First-principles data

Compound  Space group  Case  Functional  Remark  Result  expt.
HfSnSe4  P-3m1  at 1.5 gigapascals  PBE+D3(BJ)  -  lattice constant a 3.744 Å; lattice constant c 11.86 Å; density 7.072 g/cm³; mean distance to the nearest neighbour 2.683 Å; shortest distance from Hf to its first shell of neighbours 2.672 Å; longest distance from Hf to its first shell of neighbours 2.672 Å  -
ScCu3In2O6  C2/m  (001) in-plane biaxial strain of +1.6%  WC  doubtful  hole mass (harmonic mean over directions) 2.848 m_e  -
CaTaNb2O6  Amm2  -  DFT (LDA)  doubtful  density of states within about 0.2 eV of the Fermi level 0.314 states/eV per atom  -
MgCd3S3Se  R3m  lattice fixed to that of MgZn3S3Se  DFT-PBE  -  electron effective mass 0.16 m_e  -
Ac2ZnSn  Fm-3m  (001) in-plane biaxial strain of +1%  DFT-r2SCAN  without LO-TO splitting  highest zone-center phonon 109 cm-1  -
GaAl3P2As2  P3m1  -  DFT-PBEsol  -  formation energy -0.46 eV/atom  -
Ga2AlN3  P6_3mc  -  HSE06@PBE  -  calculated smallest direct gap 3.593 eV  Ga2AlN3 (alloy, P63mc): band gap 4.09 eV (film, photoluminescence peak)
MoAsBr  P-6m2  -  revPBE  -  density of states within about 0.2 eV of the Fermi level 0.899 states/eV per atom  -
MgW  Cmmm  -  PET-OMAD-S (machine-learned potential)  -  volume 16.6 Å³/atom  MgW (P2/c): volume 32.58 Å³/atom (diffraction)
LiLaSb2O7  I-4m2  (001) in-plane biaxial strain of -3%  DFT (LDA)  -  energy relative to the unstrained cell 12.88 meV/atom; mean in-plane stress, positive in tension -4.822 GPa  -
Ge2TeSe  -  sheet  DFT-PBE  -  electron effective mass 0.12 m_e  -
wurtzite AlN  P63mc  -  GW (G0W0 from PBEsol)  -  calculated band gap 5.59 eV  band gap 6.0 eV (direct)
MoSSe  P3m1  -  GFN1-xTB (tight binding)  doubtful: it relaxed to a cell whose proportions differ from the given one's by over 8%  volume 19.0 Å³/atom  -
WMo3Se8  P-6m2  -1% uniaxial strain along [1-100]  rev-vdW-DF2  -  energy relative to the unstrained cell 1.106 meV/atom; uniaxial stress, positive in tension -1.700 GPa  -
AlCu  R-3m  +1.2% uniaxial strain along [0001]  rSCAN  -  density of states within about 0.2 eV of the Fermi level 0.289 states/eV per atom; mean Fermi velocity 9.696 10⁵ m/s  -
K2CdZnAs2  P-6m2  -  DFT-PBEsol  -  volume 27.8 Å³/atom  -
MoReS4  P-3m1  at 2 GPa  rVV10  -  density of states within about 0.4 eV of the Fermi level 0.436 states/eV per atom  -
GaAlO3  Cm  -4.5% biaxial strain in the (001) plane, other dimensions held  PET-OMAD-S (machine-learned potential)  -  energy relative to the unstrained cell 53.81 meV/atom; mean in-plane stress, positive in tension -20.13 GPa  -
MnFeCo6  P4/mmm  -  PET-OMat-S (machine-learned potential)  -  shear modulus (Hill average) 82.60 GPa; Young's modulus (Hill average) 191.0 GPa; elastic constant C11 147.7 GPa; elastic constant C12 62.99 GPa; elastic constant C13 64.09 GPa; elastic constant C33 156.8 GPa  -
Ta2NbP3  P-62m  -  RPBE  -  density of states within about 0.4 eV of the Fermi level 0.209 states/eV per atom  -
CoPtNiAl  Pmmm  -  EAM (force field)  -  lowest optical phonon at the zone centre (negative if imaginary) 130.7 cm⁻¹  -
Li8TiGeO8  Amm2  -  DFT-r2SCAN  -  electron effective mass 1.13 m_e  -
Zn2HfSnO6  R3  (11-20) in-plane biaxial strain of +0.8%  DFT-PBE  -  energy relative to the unstrained cell 1.272 meV/atom; mean in-plane stress, positive in tension 2.079 GPa  -
Ti2GaAl  Cmmm  (100) in-plane biaxial strain of +1.5%  DFT-PBEsol  -  lattice constant a 5.508 Å; lattice constant b 8.074 Å; lattice constant c 2.841 Å; density 5.058 g/cm³; mean distance to the nearest neighbour 2.754 Å; shortest distance from Ga to its first shell of neighbours 2.754 Å  -